Simulation summary

We ran r²SCAN on CuBi2F8 in C2/m (remark: doubtful) and found that its mean electron effective mass is 4.79 electron masses.
When Ga$_{2}$Ca$_{5}$N$_{4}$ in Cmce, No. 64 is calculated with PET-OMat-S (machine-learned potential), the volume is 17.8 Å³ per atom.
We ran HSE06 on Ga$_{2}$Sr$_{3}$As$_{4}$ in C2/m, No. 12 (+1% [010] uniaxial strain) (remark: doubtful) and found that its calculated band gap is 0.30 eV.
We ran HSE06+D3 on C10H22Cl4Se2Sn in C2/c (at 2 GPa) and found that its lattice constant a is 8.852 Å, its lattice constant b is 11.23 Å, its lattice constant c is 16.21 Å, its density is 2.348 g/cm³, its mean distance to the nearest neighbour is 1.302 Å and its shortest distance from Cl to its first shell of neighbours is 2.391 Å. As measured, C10H22Cl4Se2Sn (C2/c) has a = 9.186, b = 11.811, c = 17.178 Å (single crystal, 120 K, single-crystal X-ray diffraction, on the paper's own axes).
We ran MEAM (force field) on L10 PtCo in P4/mmm, No. 123 (biaxial ε$_{∥}$ = +3%, (001) plane) and found that its volume is 13.8 Å³ per atom. Measurements on unstrained PtCo (P4/mmm) find a volume of 13.34 Å³/atom (diffraction).
When BaPdPt2O6 in Cmmm is calculated with PBEsol+DMFT, the largest lasting moment of a d shell in the paramagnet is 0.000 μB and the largest instantaneous moment of a d shell is 0.851 μB.
We ran GGA-PBEsol on Be$_{2}$BO$_{3}$H in R-3c, No. 167 (biaxial ε$_{∥}$ = +1.5%, (0001) plane) and found that its calculated band gap is 5.85 eV.
When Ag$_{2}$SrS$_{2}$ in I4$_{1}$/amd, No. 141 is calculated with r²SCAN, the mean electron effective mass is 0.28 electron masses.
When WSe$_{3}$O$_{12}$ in C2, No. 5 (-2% [001] uniaxial strain) is calculated with HSE06, the volume is 9.4 Å³ per atom.
When Mg2PbZnTe4 in Cm (on the lattice of Mg2CdZnTe4) is calculated with r²SCAN, the calculated smallest direct gap is 1.488 eV.
We ran PET-OMat-S (machine-learned potential) on Ga$_{2}$Zn$_{2}$Ca$_{2}$Ba in R-3m, No. 166 and found that its lowest optical phonon at the zone centre (negative if imaginary) is 51.69 cm⁻¹.
When CsCl-type PbSe (under 4 GPa pressure) is calculated with HSE06 (remark: doubtful), the density of states within about 0.2 eV of the Fermi level is 0.250 states/eV per atom.
We ran HSE06 on Cd3GeO4 in P1 (on the lattice of Hg3GeO4) and found that its calculated band gap is 2.17 eV.
When Al$_{3}$Ni$_{2}$Cr in P4/mmm, No. 123 is calculated with r²SCAN (remark: not the ground state), the volume is 12.5 Å³ per atom.
We ran PBEsol+D3 on CSe2 in P42/mnm (remark: doubtful) and found that its hole mass (harmonic mean over directions) is 0.935 m_e.
When HfZr in P-6m2 (+3% biaxial strain in the (0001) plane, other dimensions held) is calculated with SevenNet-l3i5 (machine-learned potential), the lowest optical phonon at the zone centre (negative if imaginary) is 70.38 cm⁻¹.